* NaAgF2 in P21/m, ε_[100] = +1%, uniaxial: CHGNet 0.3.0 (machine-learned potential) volume 14.4 Å³ per atom
* RbLiCd3O4 in Cm, ε_[010] = +0.5%, uniaxial: MACE-MPA-0 (machine-learned potential) volume 16.4 Å³ per atom
* AgCoP in F-43m: HSE06 hybrid DFT volume 16.2 Å³ per atom
* Ru3As7P5 in P1, ε_[010] = +1%, uniaxial: DFT (PBEsol) volume 17.4 Å³ per atom
* Zr3Mg2 in R-3m: vdW-DF-C09 volume 21.6 Å³ per atom
* LiO in P-6m2, at 4 GPa: PET-OMAD-S (machine-learned potential) volume 7.9 Å³ per atom; vs experiment: LiO (P63/mmc) at ambient pressure: volume = 8.37 Å³/atom (diffraction)
* Rh3AgGa2 in P2/m: optB88-vdW volume 14.8 Å³ per atom
* Fr2LuAgI2Br4 in I4/mmm: DFT (PBEsol) volume 36.4 Å³ per atom
* Ni2Cu3Al2 in C2/m: r2SCAN meta-GGA volume 11.7 Å³ per atom
* MgZnGe2As4 in I-4: PET-OMAD-S (machine-learned potential) volume 23.5 Å³ per atom
* sodium hexafluorotantalate in Fm-3m: PET-MAD-S 1.6 (machine-learned potential) volume 18.1 Å³ per atom
* Cs2CuInCl6 in Fm-3m: HSE06 hybrid DFT volume 27.5 Å³ per atom
* Ge3InGaTe6 in R3m: rVV10 volume 29.8 Å³ per atom
* Mg2Si2P3As in C2: DFT (PBEsol) volume 21.3 Å³ per atom
* gallium orthoniobate in Pnc2: optPBE-vdW volume 11.0 Å³ per atom; vs experiment: GaNbO4 (C2): volume = 12.59 Å³/atom (diffraction)
* Rb4Sn3GeSb2Bi2 in Cm: HISS volume 38.4 Å³ per atom